When La<sub>2</sub>MgO<sub>2</sub>Se<sub>2</sub> (P-4m2, No. 115) is calculated with r²SCAN, the formation energy is -2.85 eV/atom.

When CaCo<sub>3</sub>V<sub>4</sub>O<sub>12</sub> (P1, No. 1) is calculated with r²SCAN+U, the formation energy is -2.21 eV/atom.

When Ag<sub>2</sub>MgSiS<sub>4</sub> (I-42m, No. 121) is calculated with r²SCAN, the formation energy is -0.76 eV/atom.

In the lab, TiF4 (Pnma) shows a formation enthalpy of -1649 kJ/mol (298 K, fluorine bomb calorimetry). We ran r²SCAN+rVV10 on TiF<sub>4</sub> (Pnma, No. 62) and found that its formation energy is -3.65 eV/atom.

When SrZrGeO5 (C2/c) is calculated with r²SCAN, the formation energy is -2.99 eV/atom.

We ran r²SCAN+rVV10 on CdGa<sub>4</sub>Sb<sub>4</sub>S (R3m, No. 160) and found that its formation energy is -0.31 eV/atom.

When ThPS (P4/nmm) is calculated with r²SCAN, the formation energy is -1.76 eV/atom.

We ran r²SCAN on SrNi<sub>2</sub>P<sub>4</sub> (Fddd, No. 70) and found that its formation energy is -0.73 eV/atom.

We ran r²SCAN on tetragonal Cu3HoBa2O6 (No. 123) and found that its formation energy is -2.15 eV/atom.

Experiment gives Pr2O2S (P-3m1) a formation enthalpy of -1743 kJ/mol (powder, average of compiled experimental values). We ran r²SCAN on Pr<sub>2</sub>O<sub>2</sub>S (P-3m1, No. 164) and found that its formation energy is -3.33 eV/atom.

When ZrRuGe (Ima2, No. 46) is calculated with r²SCAN, the formation energy is -0.85 eV/atom.

We ran r²SCAN on HfZrC2 (R-3m) and found that its formation energy is -1.04 eV/atom.

We ran r²SCAN+rVV10 on Na<sub>2</sub>ZnBr<sub>4</sub> (Pnma, No. 62) and found that its formation energy is -1.46 eV/atom.

We ran r²SCAN+rVV10 on Rb<sub>2</sub>Hg<sub>2</sub>PdBr<sub>8</sub> (C2/m, No. 12) and found that its formation energy is -0.99 eV/atom.

When Na<sub>3</sub>Fe<sub>2</sub>SbO<sub>6</sub> (C2/m, No. 12) is calculated with r²SCAN+U, the formation energy is -1.79 eV/atom.

When CsCl-type NdTl is calculated with r²SCAN, the formation energy is -0.51 eV/atom.